Relaxed structures from a DFT study of γ-InSe (R3m) with Br on 6.25% of the Se sites (1.1×10²¹ cm⁻³); bulk layered crystal, periodic array of neutral dopants, site beside 3 In (in its layer's upper half, along z), at the undoped r2SCAN+rVV10 lattice

They can include metastable forms, forms that only their symmetry keeps from distorting, and reference structures, such as a clean host or a free molecule. Many lattices were held, and may come from another functional.

A doped cell (In16Se15Br), relaxed in r2SCAN+rVV10 on the undoped crystal's lattice:
{"group": "R3m", "cell": {"a": 8.038, "c": 50.504}, "sites": [["Br", "3a", 0, 0, 0.7457], ["In", "3a", 0, 0, 0.0548], ["In", "3a", 0, 0, 0.4994], ["In", "3a", 0, 0, 0.5546], ["In", "3a", 0, 0, 0.9995], ["In", "9b", 0, 0.5, 0.4996], ["In", "9b", 0.0004, 0.5002, 0.5547], ["In", "9b", 0.0032, 0.5016, 0.9986], ["In", "9b", 0.0334, 0.5167, 0.0531], ["Se", "3a", 0, 0, 0.1411], ["Se", "3a", 0, 0, 0.2465], ["Se", "3a", 0, 0, 0.6408], ["Se", "9b", 0.0004, 0.5002, 0.2466], ["Se", "9b", 0.0031, 0.5015, 0.7475], ["Se", "9b", 0.0034, 0.5017, 0.6405], ["Se", "9b", 0.1669, 0.3339, 0.4744]]}

A doped cell (1 Br, 16 In and 15 Se atoms, net moment 0.8 μB), relaxed in r2SCAN+rVV10 on the undoped crystal's lattice:
32
Lattice="-8.0384 0 0 -4.0192 -6.9614 0 0 -4.641 16.8348" pbc="T T T"
In -6.033 -3.483 2.743
In -8.043 -6.964 2.756
In -4.024 -6.964 2.754
In -2.014 -3.483 2.756
Se -8.04 -4.642 4.018
Se -4.026 -4.643 4.021
Se -6.034 -1.165 4.021
Se -2.013 -1.162 4.026
Se -6.081 -3.511 7.039
Se -8.057 -6.967 7.097
Se -4.01 -6.956 7.121
Se -2.023 -3.494 7.097
In -6.047 -5.812 8.347
In -4.086 -2.359 8.323
In -0.018 -2.331 8.347
In -10.04 -5.797 8.388
In -7.476 -8.957 10.99
In -4.123 -9.161 11.117
In -5.976 -5.951 11.117
In -1.945 -5.764 11.177
Br -5.879 -3.394 12.302
Se -8.009 -6.873 12.538
Se -3.943 -6.917 12.488
Se -1.918 -3.499 12.538
Se -8.039 -9.282 15.533
Se -4.008 -9.28 15.531
Se -6.022 -5.792 15.531
Se -2.007 -5.799 15.541
In -10.044 -8.121 16.808
In -6.025 -8.119 16.791
In -8.033 -4.638 16.803
In -4.017 -4.638 16.808

A doped cell (In16Se15Br, net moment 0.8 μB), relaxed in r2SCAN+rVV10 on the undoped crystal's lattice:
{"group": "R3m", "cell": {"a": 8.038, "c": 50.504}, "sites": [["Br", "3a", 0, 0, 0.7428], ["In", "3a", 0, 0, 0.055], ["In", "3a", 0, 0, 0.4993], ["In", "3a", 0, 0, 0.5545], ["In", "3a", 0, 0, 0.9997], ["In", "9b", 0, 0.5, 0.5548], ["In", "9b", 0.0004, 0.5002, 0.4997], ["In", "9b", 0.0494, 0.5247, 0.053], ["In", "9b", 0.1679, 0.3358, 0.332], ["Se", "3a", 0, 0, 0.1413], ["Se", "3a", 0, 0, 0.2467], ["Se", "3a", 0, 0, 0.6397], ["Se", "9b", 0.0006, 0.5003, 0.2465], ["Se", "9b", 0.0019, 0.5009, 0.641], ["Se", "9b", 0.0073, 0.5037, 0.7486], ["Se", "9b", 0.1672, 0.3344, 0.4744]]}
